Computed values

| Compound | Space group | Theory | Result | measured |
|---|---|---|---|---|
| antifluorite Be2C | - | rVV10 | compression modulus 199 GPa | - |
| periclase (MgO) | - | PBEsol | G_iso 126 GPa; Young's modulus of a randomly oriented polycrystal 298 GPa; isotropic Poisson ratio ν 0.185; second-order elastic constant C11 293 GPa; second-order elastic constant C12 89.9 GPa; second-order elastic constant C13 89.9 GPa | shear modulus = 128 GPa (cubic, polycrystal, 293 K), Young's modulus = 303.4 GPa (ceramic), Poisson's ratio = 0.18 (rock salt, 293 K), C11 = 297.08 GPa (single crystal, 298 K), C12 = 99.6 GPa (rocksalt (cubic periclase), single crystal, 300 K, Brillouin light scattering) |
| Y2Mo4O15 | P21/c | r²SCAN+rVV10 | formation energy per atom -2.62 eV/atom | - |
| Sn2P2S6 | Pc | vdW-DF2 | atomic volume 26.6 Å^3/atom | volume = 22.86 Å³/atom (diffraction) |